Computed values

RbY2CsS4 (space group P-6m2) was studied in PBEsol+SOC, where its bulk modulus B0 equals 46 GPa.

rhombohedral GeSi8C (space group R3m) (at 16 GPa) was studied in DFT-LDA, where its mean density of states in a window of roughly ±0.2 eV centred on EF equals 0.104 states/eV per atom.

Within HSE06 hybrid DFT, TaZrMn4 (space group F-43m) (on the lattice of HfZrMn4) is found to have a theoretical band gap of 0.0 eV.

Within r2SCAN meta-GGA, Ag5ScF8 (space group C2/m) is found to have an average volume per atom of 15 Å3/atom.

Within M06-2X, rhombohedral K4CdAs2 (space group R-3m) is found to have a theoretical band gap of 2.8 eV.

monoclinic Mg2CdZnSe2S2 (space group C2) was studied in TASK, where its hole eff. mass (directional harmonic avg.) equals 0.583 m₀.

tetragonal KS8 (space group I4/mmm) was studied in MACE-MPA-0 (machine-learned potential), where its average volume per atom equals 33 Å3/atom.

Within r2SCAN+SOC, Ta2W2Mo (space group I4mm) (+1% uniaxial strain along [100]) is found to have a mean density of states in a window of roughly ±0.2 eV centred on EF of 0.482 states/eV per atom.

Within r2SCAN meta-GGA, monoclinic MnFePt2Ni8 (space group C2/m) is found to have an average volume per atom of 12 Å3/atom.

Within DFT (PBEsol), rhombohedral ordered Al0.5Ga0.5N (space group R3m) is found to have a lowest q = 0 optical phonon frequency ν_opt (minus sign if imaginary) of 112.9 cm⁻¹, a mean electronic dielectric constant ε∞ of 5.225, a long-wavelength index of refraction (isotropic average) of 2.286 and a birefringence (ne − no) of -0.008. Experiment gives Al0.5Ga0.5N (alloy, P63mc) an electronic permittivity of 4.4 (film, in the basal plane, infrared ellipsometry).

Within r2SCAN meta-GGA, trigonal Cd3Mg3S2Se4 (space group P3m1) is found to have an electron band mass of 0.19 m₀.

Within r2SCAN meta-GGA, monoclinic Ba2BiSbO6 (space group C2/m) is found to have an εs of 30.